[r²SCAN] ScNbCo2 intermetallic (P4/mmm): V/N = 15.2 Å3/atom
[r²SCAN] Sc3MnCo8 intermetallic (R3m): magnetization = 1.04 T, spin polarization P at the Fermi energy = -68 %
[r2SCAN+rVV10] CuRh2F11 (Iba2): distance to the convex hull = 83 meV per atom, E_coh per atom = 3.44 eV per atom, density ρ = 4.15 g/cc
[r2SCAN+rVV10] LaBaSb2S6 (P21/c): VBM-referenced center of mass of the occupied Sb 5s partial DOS = -8.42 eV, per-atom electron population of the occupied Sb(5p) states = 2.4, per-atom electron population of the occupied S(3p) states = 4.7, VBM-referenced center of mass of the occupied S 3p partial DOS = -2.74 eV
[r²SCAN] thallium protactinium neptunium oxide Tl2PaNpO6 (I4/mmm): site-resolved magnetic moment (Np) = 1.81 Bohr magnetons
[r²SCAN] potassium sodium nickel oxide KNa2NiO2 (I4/mmm): B_0 = 45 GPa
[r2SCAN+rVV10] Cs2SrCuCl6 (I4/mmm): effective mass of electrons = 18.00 m_0
[r²SCAN] Ti5Co4Rh intermetallic (P4/mmm): B_0 = 169 GPa
[r²SCAN] Ti4Ba2O9F2 (C2/m): stiffness matrix element C44 = 98.1 GPa, stiffness matrix element C55 = 56.9 GPa, stiffness matrix element C66 = 76.3 GPa, stiffness matrix element C15 = 15.8 GPa, stiffness matrix element C25 = 9.3 GPa, stiffness matrix element C35 = -6.0 GPa
[r2SCAN+rVV10] C7H8O2S (P-1): average Bader volume of C = 9.3 Å³, average Bader volume of H = 6.1 Å³, average Bader volume of O = 15.4 Å³, average Bader volume of S = 23.5 Å³
[r2SCAN+U] rubidium magnesium vanadium fluoride Rb4Mg3VF12 (Im-3m): energy separation between the spin-up and spin-down valence band maxima = 4.53 eV, absolute difference between majority- and minority-spin CBM energies = 0.16 eV
[r2SCAN+rVV10] C12H4O2S5 (P-1): V/N = 12.7 Å3/atom [experimental value: volume = 13.10 Å³/atom (100 K, diffraction)]